Calculated properties

a (111)-oriented RhPtP surface [F-43m] was studied in RPBE, where its adsorption energy of H by RPBE equals 0.00 eV, its adsorption energy of S by RPBE equals 0.18 eV and its adsorption energy of H less that of S by RPBE equals -0.19 eV.
Mo2NiRu [Pmmn] was studied in r²SCAN, where its shear modulus equals 116 GPa and its Young's modulus equals 305 GPa.
Within r²SCAN+rVV10, ordered MgTe0.25Se0.75 [P-43m] is found to have a net magnetic moment of 0.00 μB per atom.
Y2BiInO7 [C2221] was studied in r²SCAN, where its computed least direct gap equals 1.61 eV.
Within r²SCAN, a (310)-oriented Zr2VSi2 surface [P4/mbm] is found to have a work function of 3.96 eV.
LiNbO3-type MgTiO3 [R3c] was studied in GGA-PBEsol, where its density equals 3.93 g/cm³ and its energy above competing phases equals 22 meV/atom. Measurements on MgTiO3 (R-3) find a density of 3.85 g/cm³.
ordered Mg0.2Zn0.8S [Imm2] was studied in r²SCAN, where its net magnetic moment equals 0.00 μB per atom.
Within G0W0 with spin-orbit coupling, Ag2HgSiTe4 [I-4] is found to have a computed band gap of 0.97 eV.
NaSiSe2 [P2/c] was studied in r²SCAN+rVV10, where its computed band gap equals 2.15 eV.
Within r²SCAN+rVV10, Ti2CCl2 [R-3m] is found to have a formation energy of -1.66 eV per atom.
Within r²SCAN, a (01-1)-oriented Bi8In3RuTa3WO28 surface [P1] is found to have a surface energy of 0.82 J/m².
Ni9Pd4SiTe25 [P3] was studied in r²SCAN, where its formation energy equals -0.23 eV per atom.
Within r²SCAN, YPaO4 [C2/m] is found to have an electronic permittivity by r2SCAN of 4.98.
Hf11Ti35BeAl [Pm] was studied in r²SCAN, where its bulk modulus equals 114 GPa.
Within r²SCAN, a (11-20)-oriented Ti4Mn2CoSn surface [R-3m] is found to have a surface energy of 1.60 J/m².
Within r²SCAN, Na3V(SO4)3 [R3c] is found to have a volume of 12.2 Å³ per atom. As measured, Na3V(SO4)3 (R-3) has a volume of 12.47 Å³/atom (293 K, diffraction).
HfV2O7 [P63/mmc] was studied in r²SCAN, where its formation energy equals -2.91 eV per atom.
Within DD-r²SCANH with spin-orbit coupling, Ca2AlSbO6 [P21/c] is found to have an excess of the least direct gap over the band gap by DD-r2SCANH of 0.10 eV.
LiSrAs [P-6m2] was studied in r²SCAN+rVV10, where its shear modulus equals 31 GPa and its Young's modulus equals 74 GPa.
Within r²SCAN+rVV10, Ho2Sn2O7 pyrochlore is found to have a density of 8.20 g/cm³ and an energy above competing phases of -66 meV/atom.
Within r²SCAN, Sr5W3O14 [Aea2] is found to have a volume of 14.3 Å³ per atom.
ThScBi [I4/mmm] was studied in r²SCAN+rVV10, where its density equals 9.47 g/cm³, its energy above competing phases equals 27 meV/atom, its cohesive energy equals 4.95 eV/atom and its states at Fermi level equals 0.90 per eV per atom.
Within an estimate of Ce³⁺'s light (r²SCAN+U ΔSCF and a learned potential's force constants), Cs2NaYI6 [P21/c] is found to have an estimated Stokes shift of Ce³⁺ of 0.08 eV and an estimated width of each of Ce³⁺'s two emission bands at 300 K of 109 meV.
Within r²SCAN, interstitial H in HfCo4Si2 [P42/mnm] is found to have a binding energy of one added H atom of -0.30 eV, a volume that one added H atom takes up of 1.2 Å³, a change of the cell's net moment with one H atom added of -0.54 μB and a net moment lost on adding one H atom of 0.54 μB.